Computed values

| compound | space group | system | theory | remark | result | experiment |
|---|---|---|---|---|---|---|
| FrHgNaS₂ | I4̄m2, no. 119 | - | TPSS | - | electron effective mass 0.18 m₀ | - |
| B1 CaO | - | (110) biaxial strain, ε = -2% | r²SCAN | - | atomic volume 14 A^3/atom | unstrained CaO (Fm-3m): volume = 13.91 Å³/atom (diffraction) |
| F₃InV | Pm3̄m, no. 221 | (111) biaxial strain, ε = -2% | GGA-PBEsol | - | net magnetization 0.0 μ_B/atom | - |
| CaSe₂Sn | R3̄m, no. 166 | - | PET-OMAD-S (machine-learned potential) | - | bulk elastic modulus 51 GPa | - |
| CuIr₃ | Cmmm, no. 65 | +2.4% strain applied along the [100] axis | TASK | - | electronic density of states near the Fermi level (within about 0.2 eV) 1.397 states/eV per atom; average electron speed at the Fermi level 3.417 10⁵ m/s | - |
| LaPdGe2Si | I4mm | +1% biaxial strain in the (100) plane | HSE | - | theoretical VBM–CBM gap 0.0 eV | - |
| Mg₃O₈Si₂Zn | Cm, no. 8 | - | MACE-MPA-0 (machine-learned potential) | - | atomic volume 9 A^3/atom | - |
| AuAlS2 | P63/mmc | - | PET-OMat-S (machine-learned potential) | - | atomic volume 20 A^3/atom | - |
| Al₄GaN₅ | Imm2, no. 44 | - | WC | doubtful | directionally averaged hole effective mass (harmonic mean) 0.884 m₀ | - |
| HP1-S₂Si | - | +2.4% strain applied along the [010] axis | HSE06+D3 | - | atomic volume 24 A^3/atom | unstrained S2Si (I-42d): volume = 21.34 Å³/atom (diffraction) |
| InN₄Sc₃ | Pmmm, no. 47 | biaxially strained by +2.4% in the (010) plane, cell otherwise fixed | AM05 | - | theoretical Eg (direct) 0.608 eV | - |
| Al₃Ga₂N₅ | Imm2, no. 44 | - | r²SCAN | - | longitudinal sound speed in the polycrystalline material 9.121 km/s; transverse sound velocity vt of the polycrystalline aggregate 5.266 km/s; Debye temperature from elastic wave velocities 787.1 K | - |
| Al₂MgSe₄ | I4̄2m, no. 121 | (001) biaxial strain, ε = +1.5% | r²SCAN+D3(BJ) | - | atomic volume 25 A^3/atom | - |
| Cd₄S₅Te₂Zn₃ | R3m, no. 160 | at 3 gigapascals | r²SCAN | - | lowest Γ-point phonon frequency excluding acoustic modes (imaginary reported as negative) 11.55 cm⁻¹ | - |
| Fe₂OTe₃Zn₂ | C222, no. 21 | - | GGA-PBEsol | - | enthalpy of formation -0.2 eV atom⁻¹ | - |
| Cu2Ga3 | P-3m1 | on the lattice of Cu2Al3 | PET-OMAD-S (machine-learned potential) | - | lowest Γ-point phonon frequency excluding acoustic modes (imaginary reported as negative) 85.82 cm⁻¹ | - |
| IrNiTa | P6₃/mmc, no. 194 | - | GGA-PBEsol | - | electron-phonon resistivity at 300 K 23 uOhm cm | - |
| Fr2K2OBrCl | I4mm | - | PET-MAD-S 1.6 (machine-learned potential) | - | atomic volume 36 A^3/atom | - |
| InSn | P4/mmm, no. 123 | - | HSE | doubtful | average electron speed at the Fermi level 13.30 10⁵ m/s | - |
| HfPd₃Zn₂ | P4/mmm, no. 123 | same cell size and shape as NbPd₃Zn₂ | r²SCAN | - | phonon contribution to the basal-plane electrical resistivity at 300 K 13.77 uOhm cm; phonon-induced electrical resistivity in the c direction at 300 K 11.21 uOhm cm; λe-ph 0.375; conduction-electron mean free path at 300 K 11.01 nm | - |
| S₃Sb₂ | P2₁/m, no. 11 | - | r²SCAN | - | atomic volume 26 A^3/atom | S3Sb2 (Pnma): volume = 24.25 Å³/atom (diffraction) |
| Nb3Se2 | I4/mmm | - | rVV10 | - | elastic stiffness coefficient c33 63.14 GPa; elastic stiffness coefficient c44 11.52 GPa; Hill-averaged Poisson ratio 0.272 | - |
| Pd₃V | Pm3̄m, no. 221 | +2.25% strain applied along the [111] axis | MEAM (force field) | not the ground state | atomic volume 15 A^3/atom | unstrained Pd3V (I4/mmm): volume = 14.34 Å³/atom (diffraction) |
| CdMg₂O₄Zn | I4̄2m, no. 121 | - | AM05 | - | elastic stiffness coefficient c13 110.0 GPa; elastic stiffness coefficient c33 130.2 GPa; elastic stiffness coefficient c44 62.95 GPa; Hill-averaged Poisson ratio 0.364; longitudinal sound speed in the polycrystalline material 6.047 km/s; transverse sound velocity vt of the polycrystalline aggregate 2.795 km/s | - |
| TiTa2W3 | P2/m | - | r²SCAN | - | electron-phonon resistivity at 300 K 14 uOhm cm | - |
| AgPd | Pmmn, no. 59 | - | EAM (force field) | - | atomic volume 16 A^3/atom | - |
| KNaIn2Br4 | P2/m | - | r²SCAN | without LO-TO splitting | highest Γ-point phonon frequency 143 cm⁻¹ | - |
| Ba₂SrZn | P4/mmm, no. 123 | - | r²SCAN | - | enthalpy of formation -0.1 eV atom⁻¹ | - |
| GaLuNi | P6̄m2, no. 187 | - | HSEsol | - | theoretical VBM–CBM gap 0.0 eV | - |
| Rh₅Ta₃ | Cmmm, no. 65 | (001) biaxial strain, ε = +1.6% | GGA-PBEsol | - | lowest Γ-point phonon frequency excluding acoustic modes (imaginary reported as negative) 101.0 cm⁻¹ | - |
| Bi₂Te₅ | C2/m, no. 12 | - | rev-vdW-DF2 | - | atomic volume 36 A^3/atom | - |
| C₄GePb₂Si₃ | I4̄m2, no. 119 | - | PBEsol+SOC | - | electronic density of states near the Fermi level (within about 0.2 eV) 0.114 states/eV per atom | - |